First-principles data

Calculations on Nb2Se5 (space group C2/m) with DFT-PBEsol yield a V/N of 28.0 Å^3/atom.
With DFT-PBE, we obtain for orthorhombic WTi₂VO₈ (space group No. 47) (-0.5% strain applied along the [100] axis) a V/N of 10.8 Å^3/atom.
Calculations on Zn6Bi3BrCl2 (space group P31m) with PBE+D3(BJ) yield a V/N of 29.2 Å^3/atom.
Calculations on monoclinic Sn₃Ge₄Te₇ (space group No. 12) (under biaxial strain of +1.5% in the (010) plane) with DFT-PBE yield a V/N of 30.2 Å^3/atom.
Calculations on hexagonal Ti₂Co₂GeSi (space group No. 174) (+3% strain applied along the [0001] axis) with DFT-PBEsol yield a V/N of 13.1 Å^3/atom.
Calculations on orthorhombic HFeSe₂ (space group No. 58) (under biaxial strain of +0.8% in the (001) plane) with PET-OMat-S (machine-learned potential) yield a V/N of 14.2 Å^3/atom.
With DFT-PBE, we obtain for tetragonal AgCuSn (space group No. 139) (+1% strain applied along the [110] axis) a V/N of 19.1 Å^3/atom.
Calculations on A-type neodymium sesquioxide (under biaxial strain of +0.5% in the (0001) plane) with DFT-PBEsol yield a V/N of 14.5 Å^3/atom. In experiments on unstrained Nd2O3 (P321), the volume is 15.35 Å³/atom (diffraction).
With DFT-PBEsol, we obtain for YP (space group Fm-3m) a V/N of 22.0 Å^3/atom. Experimentally, it has a volume of 22.69 Å³/atom (diffraction).
With DFT-PBE, we obtain for orthorhombic ZrTiH₂ (space group No. 47) (under biaxial strain of +2% in the (010) plane) a V/N of 11.9 Å^3/atom.
With GFN1-xTB (tight binding), we obtain for tetragonal Ge₃C (space group No. 115) (under biaxial strain of +2.4% in the (110) plane) a V/N of 18.5 Å^3/atom.
Calculations on rhombohedral CdBe₄S₃Se₂ (space group No. 160) with PET-MAD-S 1.6 (machine-learned potential) yield a V/N of 17.5 Å^3/atom.
Calculations on tetragonal KCdSb (space group No. 129) (+0.75% strain applied along the [110] axis) with DFT-PBEsol yield a V/N of 31.2 Å^3/atom.
Calculations on VMoC (space group P3m1) (-1% biaxial strain in the (11-20) plane) with rev-vdW-DF2 yield a V/N of 11.5 Å^3/atom.
Calculations on tetragonal BaCaF₂Cl₂ (space group No. 99) (-0.8% strain applied along the [001] axis) with DFT (LDA) yield a V/N of 18.7 Å^3/atom.
With DFT (LDA), we obtain for cubic indium mononitride a V/N of 15.3 Å^3/atom. Experimentally, InN (P63mc) has a volume of 15.39 Å³/atom (diffraction).